DFT results

r2SCAN+rVV10 run on As2Se3 in C2/m, monoclinic, substitutional Ti on the As site (Ti_As) (6-fold site), Ti doping level: 8.33% finished: calculated widest band gap in the vicinity of the Fermi level = 0.561 eV; vs experiment: undoped As2Se3 (amorphous): optical gap = 1.76 eV (298 K, Tauc gap)
HSE06 hybrid DFT run on Cu2CdSiS2Te2 in C2, monoclinic, substitutional Sb on the Te site (Sb_Te), on 1 of 8 sublattice sites finished: calculated widest band gap in the vicinity of the Fermi level = 1.266 eV, calculated gap between the highest occupied and lowest unoccupied levels = 0.000 eV
HSE06+D3(BJ) run on Bi3Sb3S4Te5 in P1 finished: calculated widest band gap in the vicinity of the Fermi level = 0.830 eV, calculated gap between the highest occupied and lowest unoccupied levels = 0.830 eV
DD-RSH-CAM run on Mg2GeO4 in I41/amd, tetragonal, substitutional Ni on the Mg site (Ni_Mg), on 1 of 8 sublattice sites finished: calculated widest band gap in the vicinity of the Fermi level = 6.716 eV, calculated gap between the highest occupied and lowest unoccupied levels = 6.716 eV, M_tot per cell = 2 μB, maximum spin magnetic moment on a single atom = 1.822 μB; vs experiment: Mg2GeO4 (spinel, Fd-3m): optical gap = 5.1 eV (film, spectroscopic ellipsometry)
r2SCANh run on Eu2OI2 in Ibam, orthorhombic, substitutional P on the O site (P_O), on 1 of 6 sublattice sites finished: calculated widest band gap in the vicinity of the Fermi level = 0.648 eV, calculated gap between the highest occupied and lowest unoccupied levels = 0.174 eV, M_tot per cell = 83 μB, maximum spin magnetic moment on a single atom = 6.784 μB
HSE06 hybrid DFT run on K2CuBr3 in Pnma, orthorhombic, substitutional I on the Br site (I_Br) (site 1 of 3), on 1 of 24 sublattice sites finished: calculated widest band gap in the vicinity of the Fermi level = 3.605 eV, calculated gap between the highest occupied and lowest unoccupied levels = 3.605 eV
HSE06 hybrid DFT run on Al7P5As2 in R3m, rhombohedral, neutral As-site vacancy (V_As) (site 1 of 2), 56-site supercell (remark: doubtful) finished: calculated widest band gap in the vicinity of the Fermi level = 0.754 eV, M_tot per cell = 0.500 μB, maximum spin magnetic moment on a single atom = 0.051 μB
DD-r2SCANH run on Li3RuO4 in P2/c, monoclinic, neutral Li-site vacancy (V_Li) (site 1 of 3), 32-site supercell finished: calculated widest band gap in the vicinity of the Fermi level = 1.264 eV, calculated gap between the highest occupied and lowest unoccupied levels = 1.264 eV, M_tot per cell = 1 μB, maximum spin magnetic moment on a single atom = 1.705 μB
HISS run on YC3O6H3 in R3m, rhombohedral finished: calculated widest band gap in the vicinity of the Fermi level = 6.823 eV, calculated gap between the highest occupied and lowest unoccupied levels = 6.823 eV
HISS run on Ag6SiSO8 in I41/amd, tetragonal (remark: doubtful) finished: calculated widest band gap in the vicinity of the Fermi level = 1.501 eV
HSE06 hybrid DFT run on tetragonal SrHfO3 in I4/mcm finished: calculated widest band gap in the vicinity of the Fermi level = 5.710 eV, calculated gap between the highest occupied and lowest unoccupied levels = 5.710 eV; vs experiment: SrHfO3 (cubic perovskite, Pm-3m): band gap = 6.1 eV
HSE06 hybrid DFT run on Ga4AlP2As3 in Imm2, orthorhombic, substitutional Te on the As site (Te_As) (site 2 of 3), on 1 of 15 sublattice sites finished: calculated widest band gap in the vicinity of the Fermi level = 1.826 eV, calculated gap between the highest occupied and lowest unoccupied levels = 0.000 eV
DD-r2SCANH run on YSc3Al3N7 in Cm, neutral Al vacancy (site 3 of 3), 42-atom cell (remark: doubtful: the moment doesn't fit the electron count, so bands are partly filled on this k-mesh) finished: calculated widest band gap in the vicinity of the Fermi level = 0.628 eV, calculated gap between the highest occupied and lowest unoccupied levels = 0.000 eV, M_tot per cell = 1.5 μB, maximum spin magnetic moment on a single atom = 0.531 μB
HSE06+D3(BJ) run on Mo4S3Se3Te2 in Cm, monoclinic finished: calculated widest band gap in the vicinity of the Fermi level = 0.834 eV, calculated gap between the highest occupied and lowest unoccupied levels = 0.834 eV
LAK run on MgO2 in Pa-3, B substituting for O, 3.12% B finished: calculated widest band gap in the vicinity of the Fermi level = 2.501 eV, calculated gap between the highest occupied and lowest unoccupied levels = 0.000 eV; vs experiment: MgO2 (Pa-3): optical gap = 4.41 eV (nanostructure, UV-Vis absorption)
DD-r2SCANH run on wolframite-type MgMoO4 finished: calculated widest band gap in the vicinity of the Fermi level = 4.749 eV, calculated gap between the highest occupied and lowest unoccupied levels = 4.749 eV; vs experiment: MgMoO4 (C2/m): band gap = 4.97 eV (single crystal, optical absorption edge)
HSE06+SOC run on Al4PAs3 in I-42m, tetragonal, neutral Al antisite on the As site (Al_As) (site 2 of 2), 64-site supercell finished: calculated widest band gap in the vicinity of the Fermi level = 0.354 eV, M_tot per cell = 1.998 μB, maximum spin magnetic moment on a single atom = 0.165 μB, maximum magnitude of the site-projected orbital moment = 0.079 μB
HISS run on AgIn5S4Se4 in P-42m, tetragonal finished: calculated widest band gap in the vicinity of the Fermi level = 1.567 eV, calculated gap between the highest occupied and lowest unoccupied levels = 1.567 eV
r2SCAN meta-GGA run on K2Cd2STe2 in C2/m, Se substituting for S, 1 in 4 finished: calculated widest band gap in the vicinity of the Fermi level = 1.990 eV, calculated gap between the highest occupied and lowest unoccupied levels = 1.990 eV
HSE06 hybrid DFT run on B1 CdSe, substitutional I on the Se site (I_Se), on 1 of 16 sublattice sites finished: calculated widest band gap in the vicinity of the Fermi level = 0.212 eV, calculated gap between the highest occupied and lowest unoccupied levels = 0.000 eV; vs experiment: undoped CdSe (P63mc): band gap = 1.7 eV (bulk)
r2SCAN meta-GGA run on LiRuF6 in P312, neutral Li interstitial, 24-atom cell finished: calculated widest band gap in the vicinity of the Fermi level = 1.502 eV, calculated gap between the highest occupied and lowest unoccupied levels = 0.000 eV
DFT (PBEsol) run on TiSi2C3 in P3m1, neutral Si-on-C antisite (next to 1 Si and 3 Ti), 54-atom cell finished: calculated widest band gap in the vicinity of the Fermi level = 0.794 eV, calculated gap between the highest occupied and lowest unoccupied levels = 0.794 eV
HSE06 hybrid DFT run on LN-type ZnTiO3, substitutional Mo on the Ti site (Mo_Ti), on 1 of 8 sublattice sites finished: calculated widest band gap in the vicinity of the Fermi level = 1.882 eV, calculated gap between the highest occupied and lowest unoccupied levels = 1.631 eV, M_tot per cell = 2 μB, maximum spin magnetic moment on a single atom = 1.643 μB; vs experiment: undoped ZnTiO3 (R-3): band gap = 3.1 eV
HSEsol run on ZrNCl, substitutional C on the N site (C_N) in a sheet, on 1 of 8 sublattice sites finished: calculated widest band gap in the vicinity of the Fermi level = 2.301 eV, calculated gap between the highest occupied and lowest unoccupied levels = 0.000 eV
CAM-B3LYP run on Ca2Bi2O7 in Imma, orthorhombic, substitutional Ti on the Bi site (Ti_Bi) (site 2 of 2), on 1 of 8 sublattice sites (remark: doubtful) finished: calculated widest band gap in the vicinity of the Fermi level = 2.990 eV
r2SCAN+D3(BJ) run on scheelite-type LuVO4 in I41/a, Se substituting for O, 6.25% Se finished: calculated widest band gap in the vicinity of the Fermi level = 1.325 eV, calculated gap between the highest occupied and lowest unoccupied levels = 1.325 eV; vs experiment: undoped LuVO4 (I41/amd): band gap = 3.76 eV (optical absorption)
DFT-LDA run on CaGa2O4 in Fd-3m finished: calculated widest band gap in the vicinity of the Fermi level = 2.769 eV, calculated gap between the highest occupied and lowest unoccupied levels = 2.769 eV
HSE06 hybrid DFT run on Al7P4As3 in Cm, monoclinic, substitutional Sb on the As site (Sb_As) (site 1 of 3), on 1 of 6 sublattice sites finished: calculated widest band gap in the vicinity of the Fermi level = 1.872 eV, calculated gap between the highest occupied and lowest unoccupied levels = 1.872 eV
r2SCAN+D3(BJ)-ATM run on In2AlP3 in Pm, monoclinic finished: calculated widest band gap in the vicinity of the Fermi level = 1.807 eV, calculated gap between the highest occupied and lowest unoccupied levels = 1.807 eV
TM run on MgCd4S3Se2 in Cm, Pb substituting for Cd (site 4 of 4), 1 in 16 finished: calculated widest band gap in the vicinity of the Fermi level = 1.099 eV, calculated gap between the highest occupied and lowest unoccupied levels = 1.099 eV
HLE16 run on rutile GeO2 in P42/mnm, tetragonal, substitutional Pb on the Ge site (Pb_Ge), Pb doping level: 6.25% finished: calculated widest band gap in the vicinity of the Fermi level = 1.678 eV, calculated gap between the highest occupied and lowest unoccupied levels = 1.678 eV; vs experiment: undoped GeO2 (rutile, P42/mnm): band gap = 4.68 eV
B3LYP run on HfZr3S8 in P2/m finished: calculated widest band gap in the vicinity of the Fermi level = 2.162 eV, calculated gap between the highest occupied and lowest unoccupied levels = 2.162 eV